cubic MgTiAuLi in F-43m; TM; average volume per atom 16.0 Å³/atom
orthorhombic SrPtGaSn2 in Fmm2; AM05; average volume per atom 23.7 Å³/atom
tetragonal ordered AlP0.25As0.5Sb0.25 in P-4m2; GFN1-xTB (tight binding); average volume per atom 22.4 Å³/atom
tetragonal FeBe3 in P4/mmm; r²SCAN-L (remark: not the ground state; doubtful: it relaxed to a cell whose proportions differ from the given one's by over 8%); average volume per atom 8.5 Å³/atom
tetragonal NbPdAl in I4mm; AM05; average volume per atom 15.2 Å³/atom
Sr3Al2SnGe in Imm2; SevenNet-l3i5 (machine-learned potential); average volume per atom 30.4 Å³/atom
tetragonal CdYSn2 in P4/mmm; DFT-PBEsol; average volume per atom 23.9 Å³/atom
rhombohedral CoF3 in R-3c; MACE-MPA-0 (machine-learned potential); average volume per atom 13.4 Å³/atom; vs measured: volume 12.09 Å³/atom (diffraction)
monoclinic MgH4O2BrCl in Cm; DFT-PBEsol; average volume per atom 14.6 Å³/atom
TiPtAl in P63/mmc; DFT-PBEsol; average volume per atom 15.0 Å³/atom
Z-phase TaCrN, +0.5% isotropic strain within the (100) plane; HISS; average volume per atom 10.9 Å³/atom
tetragonal ordered ZnSn0.5Si0.5P2 in I-4; DFT-PBEsol; average volume per atom 20.4 Å³/atom